Calculated properties

We ran PBE0@PBE on a (010) slab of demicheleite-(I) (BiSI) (film thickness 4.2 Å) and found that its calculated minimum direct band gap is 3.743 eV. Experiment gives bulk BiSI (Pnma) a smallest direct gap of 1.63 eV (room-temperature photoluminescence peak).
When beta-GaSe (P63/mmc) is calculated with HSE06@PBE, the calculated minimum direct band gap is 1.596 eV. When it is measured, the smallest direct gap is 1.97 eV (powder, diffuse reflectance).
We ran LDA on a (10-10) slab of 2H-SiC (13.3 Å slab, dangling bonds saturated with H) and found that its calculated minimum direct band gap is 2.867 eV. Measurements on bulk SiC (3C, F-43m) find a smallest direct gap of 5.8 eV (X5v-X1c critical point transition, assigned with band calculation, reflectivity).
When a thin film exposing the (0001) face of SiO₂ (thickness ~13 Å, Se replacing the outermost O atoms) is calculated with HSE06@PBE, the calculated minimum direct band gap is 3.623 eV.
When a (010) slab of Al₄As₃F₃ (Cm) (film thickness 5.9 Å) is calculated with HSE06@PBE, the calculated minimum direct band gap is 1.946 eV.
We ran WC on ordered Mg₀.₅Cd₀.₅Te (P3m1) and found that its calculated minimum direct band gap is 1.433 eV.
We ran HSEsol on a (111) slab of cubic SrF₂ (Fm-3m) (film thickness 16.6 Å) and found that its calculated minimum direct band gap is 8.412 eV.
We ran HSE06@PBE on rutile HfO₂ and found that its calculated minimum direct band gap is 5.699 eV. In experiments on HfO2 (phase not stated), the smallest direct gap is 5.9 eV.
We ran HSE06@PBE on ZnSn₇O₈ (Cm) and found that its calculated minimum direct band gap is 1.597 eV.
When the (110) surface of anatase-type ZrO2 (I41/amd) (5.6 Å film) is calculated with HSE06@PBE, the calculated minimum direct band gap is 5.855 eV. When bulk ZrO2 (monoclinic, P21/c) is measured, the smallest direct gap is 5.3 eV (electron energy loss spectroscopy).
We ran HSE06@PBE on a 2D sheet of PtHfS₄ (P2/m) (2-layer-thick film) and found that its calculated minimum direct band gap is 1.990 eV.
We ran HSE on a (11-20) slab of ordered PbS₀.₅Se₀.₅ (R-3m) (film thickness 4.3 Å) and found that its calculated minimum direct band gap is 2.485 eV. In experiments on bulk PbS0.5Se0.5 (alloy, Fm-3m), the band gap is 0.33 eV (300 K).
We ran HSE06+D3(BJ) on a (110) slab of AgYCs₂F₆ (Fm-3m) (film thickness 13.3 Å) and found that its calculated minimum direct band gap is 4.567 eV.
When a 2D sheet of SnO (Pmn2₁) (2-layer-thick film) is calculated with PBE0@PBE, the calculated minimum direct band gap is 3.829 eV. Experiment gives bulk SnO (P4/nmm) a smallest direct gap of 2.27 eV.
When CuLiS₂ (Pnnm) is calculated with HSEsol, the calculated minimum direct band gap is 1.721 eV.
When ordered Cd₀.₅Zn₀.₅Te (P3m1) is calculated with PBE+D3, the calculated minimum direct band gap is 0.651 eV.
When a 2D sheet of ordered Ge₀.₅Si₀.₅P (Cm) (1L nanosheet) is calculated with r2SCAN+D3(BJ)-ATM, the calculated minimum direct band gap is 1.972 eV.
We ran PBE0@PBE on a (10-10) slab of MgTe (P6₃mc) (film thickness 12.0 Å) and found that its calculated minimum direct band gap is 3.383 eV. In experiments on bulk MgTe (F-43m), the band gap is 3.5 eV (quoted in the Experimental column of Table 1).
We ran HSE on a sheet of CuCl (P42/ncm) (4 layers) and found that its calculated minimum direct band gap is 3.755 eV. When bulk CuCl (sphalerite, F-43m) is measured, the band gap is 3.4 eV (4.2 K, direct).
When a (110) slab of MgO (film thickness 4.5 Å) is calculated with LDA, the calculated minimum direct band gap is 1.265 eV. Measurements on bulk MgO (rocksalt, Fm-3m) find a band gap of 7.5 eV (approximate value).
When a thin film exposing the (0001) face of Ge₃N₄ (thickness: approx. 8 Å) is calculated with LDA, the calculated minimum direct band gap is 0.667 eV.
We ran B3LYP on the (11-20) surface of LiCuS (P63/mmc) (5.8 Å film) and found that its calculated minimum direct band gap is 3.965 eV.
We ran HSE on Hg2SiO4 (Fddd) and found that its calculated minimum direct band gap is 2.928 eV.
We ran PBEsol+D3(BJ) on the (110) surface of rock-salt ZnO (Fm-3m) (6.0 Å film) (remark: doubtful: the gap is so narrow that the bands may be crossed or inverted) and found that its calculated minimum direct band gap is 0.102 eV. In experiments on bulk ZnO (P63mc), the band gap is 3.2 eV (300 K).